Computed values

MnP-type PtSi, under 1.5 GPa pressure
functional: PET-OMAD-S (machine-learned potential)
volume: 14.8 Å^3/atom
measured: PtSi (Pnma) at ambient pressure: volume 14.95 Å³/atom (diffraction)

monoclinic Sc₂InBN₄ (Cm), (010) plane strained biaxially by +0.75%
functional: RPBE
remark: doubtful: this method may have relaxed the cell to another structure than the given one
electron effective mass: 0.34 m₀

tetragonal Pb₂RbI₅ (I4/mcm), (110) plane strained biaxially by +0.75%
functional: PET-MAD-S 1.6 (machine-learned potential)
energy relative to the unstrained structure: 0.420 meV/atom
mean biaxial stress (tension positive): 0.217 GPa

W2SSe3 (P3m1)
functional: HSE06@PBE
calculated E_g (direct): 1.873 eV

MgSiAs2O8 (Amm2), +2% uniaxial strain along [010], other dimensions held
functional: r2SCAN meta-GGA
remark: doubtful
reciprocal of the direction-averaged inverse hole effective mass: 2.714 m₀

trigonal ordered Mg₀.₃₇₅Zn₀.₆₂₅O (P3m1), uniaxial strain ε = +2% along [11̄00]
functional: DFT (PBE)
electron effective mass: 0.25 m₀

orthorhombic Ni₂AuFe (Pmma)
functional: PET-OMat-S (machine-learned potential)
remark: without LO-TO splitting
ω_max(Γ): 249 cm-1

LuF3 (P-3m1)
functional: DFT-LDA
calculated band gap: 6.34 eV

monoclinic ordered PtGe₀.₅Si₀.₅ (P2₁/m)
functional: DFT-LDA
remark: doubtful: it includes the strain energy of another functional's geometry
ΔE_f: -0.59 eV per atom

tetragonal Ti₂BiLaO₆ (P4/mmm)
functional: LAK
volume: 12.8 Å^3/atom

K2SbNbO6 (Fm-3m)
functional: DFT (PBEsol)
electron effective mass: 0.35 m₀

HgZnSeTe (P3m1), +3% biaxial strain in the (11-20) plane, other dimensions held
functional: PET-OMat-S (machine-learned potential)
lowest zone-center optical phonon frequency (negative if imaginary): 30.21 cm-1